| compound | space group | case | theory | remark | maximum local spin moment [μB] | measured |
|---|---|---|---|---|---|---|
| Cu₂FeSnS₄ | P4̄2m | - | HSE06 | - | 3.499 | - |
| GeCu₂O₄ | C2/c | - | r2SCAN+rVV10 | - | 0.691 | GeCu2O4 (I41/amd): ordered moment 0.89 μB (for Cu, roughly, at 2 K, by neutron diffraction, on a powder) |
| InAl7PAs7 | Cm | neutral As vacancy (site 4 of 5), 32-atom cell | TASK | - | 0.101 | - |
| BaFeTeO₆ (112̄0) | P312 | 5.1 Å film | HISS | - | 3.099 | - |
| Rb2NaCuF6 | Fm-3m | Zn substituting for Cu, 1 in 4 | r²SCAN | - | 1.154 | - |
| KTaO₃ | C2/m | neutral vacant oxygen site (Va_O) (site 2 of 3), 30-atom cell | DD-RSH-CAM | doubtful: differences from other cells or methods may come from unequal k-meshes, smearings or other settings | 0.471 | - |
| NiTa2O6 | P42/mnm | (100) surface, 4.7 Å film | HSE06 | - | 1.740 | - |
| LaRuSbO₆ | P312 | - | GGA-PBEsol | - | 1.231 | - |